Calculated properties

DFT-LDA predicts that ZrPCl (P3m1) (remark: without LO-TO splitting) has a top zone-centre optical mode of 362 cm-1.
DFT (PBE) gives zinc orthosilicate phase II (+2.4% axial strain in the [001] direction) (remark: doubtful) a hole conductivity effective mass (directional harmonic mean) of 2.719 mₑ.
HSE06@PBE gives Al3 As2 P1 (P3m1, #156) a calculated electronic band gap of 2.06 eV.
DFT (PBE) gives Al5 As2 N2 P1 (R3m, #160) a Hill-averaged shear modulus GH of 26.83 GPa, a VRH Young's modulus of 73.30 GPa, a C11 of 114.4 GPa, a C12 of 83.77 GPa, a C13 of 57.74 GPa and a C33 of 204.6 GPa.
DFT (PBE) gives SrHfO3 (Cmcm) (remark: doubtful: it includes the strain energy of another functional's geometry) a total-energy difference E − E_P4/mbm of -7.25 meV/atom.
DFT-LDA predicts that Au2 Ge1 (P6_3/mmc, #194) (at the lattice parameters of Au2In) has an electronic DOS in a window of about ±0.2 eV centered on the Fermi energy of 0.302 states/eV per atom.
DFT (r2SCAN) predicts that a free-standing 2D crystal of Fe1 H2 O2 has a calculated electronic band gap of 0.19 eV.
GFN1-xTB (tight binding) gives wurtzite InN (P63mc) (+1.5% biaxial strain in the (0001) plane) an elastic strain energy of 3.198 meV/atom and a mean in-plane stress (negative in compression) of 1.938 GPa.
WC predicts that Hf2 N7 Ti5 (C2/m, #12) (C2/m ordering, 43% unlike pairs) has a calculated electronic band gap of 0.00 eV.
Experiment gives unstrained Fe1 Pt1 (L1_0, P4/mmm) a saturation moment per atom of 1.7 μB (approximate value, magnetometry). DFT (PBEsol) gives Fe1 Pt1 (Pm-3m, #221) (at the lattice parameters of NiFe) a magnetic moment per atom of 1.22 μB per atom.
DFT (PBE) predicts that VCo2Ni13Ga4 (P4/mmm) has a largest atomic spin magnetic moment of 1.280 μB.
DFT (PBEsol) predicts that YbPbTe2 (R-3m) has a V/N of 32.1 Å^3/atom.
DFT-LDA predicts that Hf1 N2 V1 (P4/mmm, #123) has a calculated electronic band gap of 0.00 eV.
DFT (PBEsol) predicts that Pd3Co3Si2Ge (Pm) has a V/N of 12.7 Å^3/atom.
r²SCAN+D3(BJ)-ATM gives Hf1 Mg1 O7 Si2 (C2, #5) (biaxial ε∥ = -2.4%, (010) plane) a V/N of 11.1 Å^3/atom.
Measurements on unstrained AlF3 (R-3c) find a band gap of 11.0 eV (approximate value). HSE06@PBE predicts that alpha-AlF3 (R-3c) (+2% biaxial strain in the (0001) plane) has a calculated direct band gap of 9.992 eV.
PET-OMat-S (machine-learned potential) predicts that S1 Se2 Sn3 (Immm, #71) has a Hill-averaged shear modulus GH of 22.66 GPa, a VRH Young's modulus of 59.06 GPa, a Poisson's ratio (Voigt–Reuss–Hill average) of 0.303, a polycrystalline P-wave velocity of 3.774 km/s, a transverse acoustic velocity vT in polycrystalline form of 2.006 km/s and a Debye characteristic temperature from elastic data of 222.9 K.
DFT (PBE) predicts that titanium orthosilicate (TiSiO4) (Cmmm, #65) has a lowest optical-branch frequency at the BZ center (negative for an imaginary mode) of 25.76 cm-1.
LDA+U predicts that Ge1 O8 Si2 Sn1 (P-1, #2) has a hole conductivity effective mass (directional harmonic mean) of 1.345 mₑ.
DFT (PBEsol) gives ordered Sn0.5Si0.5C (P3m1, #156) (P3m1 ordering, 12% unlike pairs) a V/N of 13.1 Å^3/atom.
CHGNet 0.3.0 (machine-learned potential) predicts that Co2Ir (I4/mmm) (at 2.5 GPa) has a V/N of 11.9 Å^3/atom.
DFT (PBEsol) gives Ni1 Ti2 (Fm-3m, #225) a bulk modulus K of 132 GPa.
DFT (PBE) gives ordered Sn0.25Si0.75O2 (Immm, #71) (biaxial ε∥ = -2%, (001) plane) a calculated direct band gap of 3.762 eV.
DFT (PBEsol) predicts that Cd1 O3 Sn2 (P2_1/m, #11) has a ρ_calc of 6.302 g/cc, a mean NN distance of 2.132 angstrom, a lattice parameter a of 6.246 angstrom, a unit-cell edge length b of 4.101 angstrom, a c-axis length of 8.258 angstrom and a β (conventional cell) of 97.66 deg.
PET-OMAD-S (machine-learned potential) gives Ga1 Mg2 P4 V1 (I-4, #82) a V/N of 21.9 Å^3/atom.
Measurements on SiO2 (P42/mnm) find an optical gap of 8.75 eV (single crystal, 290 K, optical absorption threshold). DFT (r2SCAN) gives high quartz (silicon(IV) oxide) a calculated direct band gap of 6.488 eV.
DFT (PBE) predicts that Au2CuGe3 (P-3m1) (-0.75% biaxial strain in the (0001) plane) has a lattice parameter a of 3.973 angstrom, a c-axis length of 16.30 angstrom, a ρ_calc of 10.06 g/cc, a mean NN distance of 2.615 angstrom, a minimum distance from Ge to its nearest neighbors of 2.561 angstrom and a d_max from Ge to its first coordination shell of 2.732 angstrom.
DFT (r2SCAN) gives cubic perovskite PbSnO3 (Pm-3m) (remark: doubtful: it includes the strain energy of another functional's geometry) a formation energy of -1.58 eV/atom.
PBE0@PBE gives O8 S1 Te3 Y8 (P4/mmm, #123) (under an applied pressure of 4 GPa) a calculated electronic band gap of 2.70 eV.
DFT (PBEsol) predicts that cubic strontium titanium trioxide (biaxial ε∥ = +0.8%, (001) plane) has an elastic strain energy of 1.700 meV/atom and a mean in-plane stress (negative in compression) of 2.966 GPa.
PET-MAD-S 1.6 (machine-learned potential) predicts that ordered Zn0.5Cd0.5Te (P-4m2, #115) has a V/N of 31.7 Å^3/atom.
GW (G0W0 from PBEsol) predicts that Al1 B1 N2 (P3m1, #156) (biaxial ε∥ = -1.5%, (0001) plane) has a calculated direct band gap of 6.736 eV.